Compound, Symmetry, System, Functional, Remark, Result, expt.
hexagonal Ti2Sn, P63/mmc, +1.5% biaxial strain parallel to (0001), r²SCAN+SOC, -, "density of states within about 0.2 eV of the Fermi level 0.498 states/eV per atom; energy relative to the unstrained cell 7.701 meV/atom; mean in-plane stress, positive in tension 4.375 GPa", -
tetragonal Mo2Ru, I4/mmm, using the Ta2Ru cell parameters, BEEF-vdW, -, "resistivity times mean free path, ρλ (in the basal plane) 5.021 10⁻¹⁶ Ω m²", -
Li4CuNF2, Immm, -, DD-PBE0, -, calculated band gap 2.51 eV, -
AlSb, P42/mnm, -, r2SCAN, -, volume 31.1 Å³ per atom, AlSb (F-43m): volume 28.86 Å³/atom (diffraction)
HgCdSSe, P63mc, -, N12-SX, -, calculated smallest direct gap 0.773 eV, -
triclinic BaCl4, P-1, -, DD-PBE0, -, calculated band gap 5.12 eV, -
rhombohedral Sr2CuZn, R3m, -, r2SCAN, -, resistivity at 300 K 15.8 μΩ cm, -
tetragonal IrGaO4, I41md, -, SevenNet-l3i5 (machine-learned potential), -, shear modulus (Hill average) 81.38 GPa; Young's modulus (Hill average) 216.5 GPa; elastic constant C11 369.1 GPa; elastic constant C12 70.33 GPa; elastic constant C13 162.0 GPa; elastic constant C33 419.4 GPa, -
orthorhombic SrCuO2, -, -, r2SCAN, -, energy of formation -1.80 eV per atom, -
MoSe3, Pnma, -, HSE06, -, calculated smallest direct gap 0.783 eV, -
orthorhombic Co4AlInGaGe, Pmm2, -, PBEsol, -, energy of mixing from Co4AlIn2Ge and Co4AlGa2Ge in the Pmmm structure 3.081 meV/atom; Poisson's ratio (Hill average) 0.308; longitudinal speed of sound in a polycrystal 5.633 km/s; transverse speed of sound in a polycrystal 2.970 km/s; elastic Debye temperature 427.5 K, -
orthorhombic GeSSe, I212121, -, TASK, doubtful, hole mass (harmonic mean over directions) 1.425 m_e, -
tetragonal NbMoCu, P4/nmm, -, PET-OMat-S (machine-learned potential), -, volume 15.5 Å³ per atom, -
HfPt6Si4, P-6m2, -, mBEEF, -, volume 14.7 Å³ per atom, -
rhombohedral HgGa4As4S, R3m, -, PET-OMAD-S (machine-learned potential), -, volume 23.2 Å³ per atom, -
trigonal BaCa2Br6, P-31m, -, PET-OMat-S (machine-learned potential), -, volume 38.1 Å³ per atom, -
6H-SiC, P63mc, +1% biaxial strain in the (11-20) plane, r2SCAN, -, strain normal to the (11-20) plane -0.287 %, -
tetragonal Sc6In4GaSn, I4/mmm, -, LDA, doubtful: it includes the strain energy of another functional's geometry, energy of formation -0.55 eV per atom, -
hexagonal NbRuSi, P-6m2, -, PBEsol, -, elastic constant C13 113.5 GPa; elastic constant C33 399.1 GPa; elastic constant C44 77.20 GPa; Poisson's ratio (Hill average) 0.326; longitudinal speed of sound in a polycrystal 6.583 km/s; transverse speed of sound in a polycrystal 3.345 km/s, -
tetragonal Ti3CuRh2, P4/mmm, -, HSE06, -, volume 14.5 Å³ per atom, -
GdPd2In, Fm-3m, +1% biaxial strain in the (001) plane, HSE06, without LO-TO splitting, top optical phonon 138 cm⁻¹, -
monoclinic In6P4SbAs, Cm, +3% biaxial strain parallel to (010), HSE06, -, volume 28.7 Å³ per atom, -
hexagonal Ta2GeC, P63/mmc, -, PBEsol, -, bulk modulus 226 GPa, -
Nb3CN2, I4/mmm, -, LDA, -, volume 10.5 Å³ per atom, -